According to HSE, PdF3 (R-3c) (remark: doubtful: it relaxed to a cell whose proportions differ from the given one's by over 8%) has a volume per atom of 14.7 A^3/atom. When it is measured, the volume is 12.78 Å³/atom (diffraction).
At the HSE level, Pb2MgSnTe4 (P4mm) shows a formation enthalpy of -0.52 eV per atom.